Simulation summary

crystal  symmetry  method  result  experimental value
tetragonal BaGaAlSe₄  P4/nbm, #125  PET-OMAD-S+D3(BJ) (machine-learned potential)  c44 16.33 GPa; highest Gamma-point phonon wavenumber of the calculated cell 386.2 cm⁻¹; Hill-averaged Poisson ratio 0.275; aggregate compressional wave velocity VP 3.371 km/s; transverse elastic wave velocity in the polycrystal 1.877 km/s; Debye temperature from elastic constants 208.6 K  -
In4Ga3N7  I-4m2  MACE-MPA-0 (machine-learned potential)  c44 80.89 GPa; Hill-averaged Poisson ratio 0.296; Vickers hardness (empirical model) 8.878 GPa  -
trigonal Mo₂PtC  P-3m1, #164  PET-OMAD-S (machine-learned potential)  c44 146.1 GPa; Hill-averaged Poisson ratio 0.304; aggregate compressional wave velocity VP 5.761 km/s; transverse elastic wave velocity in the polycrystal 3.054 km/s; Debye temperature from elastic constants 434.6 K  -
Hf4SnS3Se7  P3m1  PET-OMat-S+D3(BJ) (machine-learned potential)  c44 12.21 GPa; Hill-averaged Poisson ratio 0.234  -
tetragonal Nb₈V  I4/mmm, #139  SevenNet-0 (machine-learned potential)  c44 9.16 GPa; Hill-averaged Poisson ratio 0.465  -
geikielite (magnesium titanium trioxide)  -  DFT (PBEsol)  c44 80.42 GPa; Hill-averaged Poisson ratio 0.281; aggregate compressional wave velocity VP 8.637 km/s; transverse elastic wave velocity in the polycrystal 4.770 km/s; Debye temperature from elastic constants 729.5 K  longitudinal speed of sound = 8.38 km/s (ilmenite structure, polycrystal), transverse speed of sound = 4.49 km/s (ilmenite structure, polycrystal), Debye temperature = 687 K (from elastic constants, from the density and sound velocities measured by Liebermann)
Co4Pd  R-3m  MEAM (force field)  c44 90.56 GPa; Hill-averaged Poisson ratio 0.318; aggregate compressional wave velocity VP 5.972 km/s; transverse elastic wave velocity in the polycrystal 3.088 km/s; Debye temperature from elastic constants 450.3 K  -
Ba2Sr2Au2O  I4/mmm  MACE-MPA-0 (machine-learned potential)  c44 5.30 GPa; highest Gamma-point phonon wavenumber of the calculated cell 216.1 cm⁻¹; Hill-averaged Poisson ratio 0.357; aggregate compressional wave velocity VP 2.603 km/s; transverse elastic wave velocity in the polycrystal 1.228 km/s; Debye temperature from elastic constants 128.2 K  -
rhombohedral Ta₂Mo₃Fe  R-3m, #166  SevenNet-0 (machine-learned potential)  c44 33.31 GPa; highest Gamma-point phonon wavenumber of the calculated cell 281.8 cm⁻¹; Hill-averaged Poisson ratio 0.418; aggregate compressional wave velocity VP 4.475 km/s; transverse elastic wave velocity in the polycrystal 1.676 km/s; Debye temperature from elastic constants 224.7 K  -
rhombohedral ScSbSe₃  R3m, #160  PET-OMAD-S+D3(BJ) (machine-learned potential)  c44 34.24 GPa; Hill-averaged Poisson ratio 0.248  -
trigonal Hf₃Co₂NiSi₃  P3m1, #156  SevenNet-l3i5 (machine-learned potential)  c44 53.39 GPa; Hill-averaged Poisson ratio 0.396; aggregate compressional wave velocity VP 4.599 km/s; transverse elastic wave velocity in the polycrystal 1.907 km/s; Debye temperature from elastic constants 252.7 K  -
Pb4SnS2Se3  R-3m  SevenNet-0 (machine-learned potential)  c44 33.21 GPa; Hill-averaged Poisson ratio 0.308; aggregate compressional wave velocity VP 3.155 km/s; transverse elastic wave velocity in the polycrystal 1.662 km/s; Debye temperature from elastic constants 181.3 K  -